Calculated properties

r2SCAN meta-GGA run on Co7Dy3Mn2 (R-3m), (10-10) slab finished: surface energy σ = 1.83 J/m^2
r2SCAN+rVV10 run on TeZn (P6_422), neutral Te vacancy finished: ΔM_tot per vacancy = 0.00 μB
r2SCAN meta-GGA run on K3VO4 (I-42m), (101) surface (remark: perhaps lowered by a distortion) finished: surface energy σ = 0.26 J/m^2
r2SCANh run on HgZn8Fe3(PO4)8 (P-1) finished: atomic volume = 12.3 Å^3/atom
r2SCAN+rVV10 run on Hg3In3Zr2 (P4mm) finished: average surface energy of the equilibrium crystal shape = 1.25 J/m^2, area fraction of the dominant facet family in the Wulff shape = 23 %, equilibrium morphology flatness = 1.057, crystal elongation from the Wulff construction = 1, sphericity (Wulff construction) = 0.96, energy of formation of a 5 nm nanocrystal = -0.099 eV per atom
HSE06 hybrid DFT run on Ba2Se2SiTe2 (P2_1/m) finished: theoretical direct gap E_g^dir = 2.32 eV
r2SCAN meta-GGA run on ordered In0.25Al0.75N (Cm) finished: formation energy from the elements = -1.17 eV per atom
r2SCAN meta-GGA run on RhSSn (P2_1/c), (1 1 -1) slab (remark: may be polar) finished: surface energy σ = 1.14 J/m^2
r2SCAN meta-GGA run on Cu3La4Pt (Pmm2) finished: atomic volume = 25.2 Å^3/atom
r2SCAN meta-GGA run on IrSe2 (Pnma) finished: atomic volume = 19.8 Å^3/atom [measured: volume 19.35 Å³/atom (diffraction)]
r2SCAN meta-GGA run on Ge4Sc2Ta3 (Pnma), (0 1 0) slab (remark: on (010), O next to Sc and Ta, H to Ge and Ta) finished: r2SCAN E_act for H2O_ads dissociation = 0.27 eV, H2O dissociation TS energy (r2SCAN) = -0.831 eV, dissociative chemisorption energy of H2O with fragments on neighbouring sites at the r²SCAN level = -2.05 eV
r2SCAN meta-GGA run on Nb4S8Ti (P6_3/mmc) finished: maximum magnetic moment on an individual atom = 0.39 μB, net magnetization = 0.01 T, magnitude of the spin polarization at the Fermi level = 67 %, magnetic energy difference ΔE = E_other − E_FM (lowest-energy other order) = 15 meV per magnetic atom
r2SCAN meta-GGA run on FMn2N (Cm) finished: formation energy from the elements = -1.29 eV per atom
the study of doping limits (r2SCAN, against HSE06's band edges) run on brannerite-type CdV2O6 (C2/m) finished: n-type Fermi-level pinning position below the conduction band edge = 0.35 eV
r2SCAN+rVV10 run on As7In32OsP24 (P2) finished: ρ = 5.09 g/cm^3, energy above the convex hull of competing phases = 86 meV per atom, energy of cohesion = 3.39 eV per atom
r2SCAN+rVV10 run on LaRuSi3 (I4mm) finished: formation energy from the elements = -0.74 eV per atom
r2SCAN+rVV10 run on BiGe3Te6 (P2_1/m) finished: net magnetization = 0.00 Bohr magnetons per atom
r2SCAN+rVV10 run on K2PdTe2 (Immm) finished: atomic volume = 31.9 Å^3/atom
HSE06 hybrid DFT run on O60SnTi23Zn12 (Cm) finished: theoretical band gap = 4.43 eV
r2SCAN+rVV10 run on wurtz-stannite CdGeLi2O4 finished: theoretical band gap = 3.06 eV
r2SCAN meta-GGA run on Al24Ga7MnN32 (Cm), (1 1 1) slab finished: surface energy σ = 2.12 J/m^2
r2SCANh run on In5Lu6MnO18 (Cm) finished: theoretical direct gap E_g^dir = 2.76 eV, ρ = 8.26 g/cm^3, energy above the convex hull of competing phases = 30 meV per atom
r2SCAN with spin-orbit coupling run on ordered PbZr0.5Ti0.5O3 (P4mm) finished: VB-edge spin splitting Δ_v from r2SCAN = 1 meV, coefficient of the k-linear term in the valence-band-edge spin splitting calculated with r2SCAN = 0.06 eV Å, Rashba-like share of the spin pattern at the top of the valence band (r2SCAN meta-GGA) = 0.00 %, r2SCAN spin splitting at the conduction band minimum = 19 meV, coefficient of the k-linear term in the conduction-band-edge spin splitting calculated with r2SCAN = 0.40 eV Å
r2SCAN+rVV10 run on Ge2Te2Zr5 (Cmce) finished: net magnetization = 0.00 Bohr magnetons per atom